DFT results

When Sr3AgSn3 [C2/m] is calculated with PBEsol, the atomic volume is 30 Å³ per atom.

When Mo5Cr4 [I4/mmm, No. 139] is calculated with LDA, the atomic volume is 13 Å³ per atom.

We ran r²SCAN on ZnInAsSe [Pmn21] and found that its atomic volume is 26 Å³ per atom.

When CaZrO3 [R-3, No. 148] is calculated with r²SCAN, the atomic volume is 14 Å³ per atom. Experiment gives CaZrO3 (Pm-3m) a volume of 12.99 Å³/atom (diffraction).

We ran r²SCAN+rVV10 on tetragonal CsAuI3 perovskite [I4/mmm] and found that its atomic volume is 40 Å³ per atom. Measurements on CsAuI3 (I4/mmm) find a volume of 41.49 Å³/atom (297 K, diffraction).

We ran r²SCAN on CuAlCl4 [P-42c] and found that its atomic volume is 25 Å³ per atom. Measurements on CuAlCl4 (Pna21) find a volume of 25.06 Å³/atom (293 K, diffraction).

When CrIrO4 [I41md] is calculated with r²SCAN, the atomic volume is 10 Å³ per atom.

We ran r²SCAN on Tl2Nb3S6 [R32, No. 155] and found that its atomic volume is 22 Å³ per atom.

When FeCo2Pb3 [Pmma, No. 51] is calculated with r²SCAN, the atomic volume is 20 Å³ per atom.

We ran r²SCAN on Hf2NiSi2 [C2/m, No. 12] and found that its atomic volume is 15 Å³ per atom.

We ran LDA on MnP-type PdSi [Pnma] and found that its atomic volume is 14 Å³ per atom. In the lab, it shows a volume of 14.65 Å³/atom (diffraction).

We ran r²SCAN+rVV10 on Mg2SeS [R-3m, No. 166] and found that its atomic volume is 19 Å³ per atom.